First-principles data

baddeleyite (ZrO2) | GGA-PBEsol | volume: 11.6 Å³/atom [experiment: volume 11.72 Å³/atom (diffraction)]
GaInPSb in P3m1, No. 156 | PET-OMAD-S (machine-learned potential) | volume: 26.9 Å³/atom
Co9WTaTi in P4mm, No. 99 | MACE-MPA-0 (machine-learned potential) | volume: 11.9 Å³/atom
CsCl-type CoBe | MACE-MPA-0 (machine-learned potential) | volume: 8.7 Å³/atom [experiment: volume 8.85 Å³/atom (diffraction)]
ZnMnNa2As2 in P-4m2, No. 115 | SevenNet-0 (machine-learned potential) | volume: 20.9 Å³/atom
CrNb3Hf3N7 in Cm, No. 8 | SevenNet-0 (machine-learned potential) | volume: 11.2 Å³/atom
BaFePO5 in C2 | PBE+U | volume: 15.4 Å³/atom
Bi2SnSe2S in Imm2, No. 44, +1% uniaxial strain along [010] | GGA-PBE | volume: 27.6 Å³/atom
SiGe3 in P3m1, No. 156, +1% biaxial strain in the (0001) plane | CHGNet 0.3.0 (machine-learned potential) | volume: 23.1 Å³/atom
In5PAs2Sb2 in R3m, +1.5% biaxial strain in the (0001) plane | GGA-PBE | volume: 32.3 Å³/atom
GaIn3 in Cmmm, No. 65, at 1 GPa | PET-OMat-S (machine-learned potential) | volume: 24.8 Å³/atom
TiSnPb2O6 in P4/mmm, No. 123 | GGA-PBE | volume: 13.2 Å³/atom